Simulation summary

formula	symmetry	case	functional	remark	result	observed
Mo2GaC MAX phase	P63/mmc	-2.4% uniaxial strain along [0001], other dimensions held	PBEsol	-	computed band-gap energy 0.0 eV	unstrained Mo2GaC (P63/mmc): band gap = 0 eV (a metal, no gap)
Nb2CoAl4	Cm	spins alternating (001) planes	HSE06	-	magnetic moment per atom 0.0 μ_B/atom	-
Nb2V3Mo	R-3m	-1% equibiaxial strain in (0001)	LDA (VWN)	doubtful: the average over energy may be far from the value at the Fermi level itself, and can even change the other way	electronic density of states near the Fermi level (within about 0.2 eV) 0.827 states/eV per atom	-
Y3Mg4Al2	C2/m	-	PET-OMat-S (machine-learned potential)	without LO-TO splitting	maximum zone-center phonon frequency (no LO-TO splitting) 288 cm-1	-
Hf2FeNi9	P4/mmm	-	SOGGA	doubtful: it includes the strain energy of another functional's geometry	formation energy -0.4 eV/atom	-
TiMo	Pmmn	-	HSE06	-	Debye temperature derived from elastic moduli 433.7 K	-
Ag2ZnSnS4	P-42c	-	r2SCAN	-	average volume per atom 23 Å³ per atom	-
Sr5N2Se2	C2/m	at a pressure of 8 GPa	PBEsol	-	hole effective mass (harmonic mean over directions) 0.766 m_0	-
HfSnPt2S8	P2/m	+2% biaxial strain in the (001) plane	TM	-	electronic density of states near the Fermi level (within about 0.4 eV) 0.200 states/eV per atom	-
TiMo3S2Te6	P3m1	-	M06-SX	-	electronic density of states near the Fermi level (within about 0.4 eV) 0.123 states/eV per atom	-
NaCl-type NpS	-	-	HSE06	doubtful: the cells may be in different spin or electronic states, so their differences needn't come from the stated change	average volume per atom 21 Å³ per atom	-
YLu2Hg3	P4/mmm	-	WC+SOC	-	electronic density of states near the Fermi level (within about 0.2 eV) 0.868 states/eV per atom	-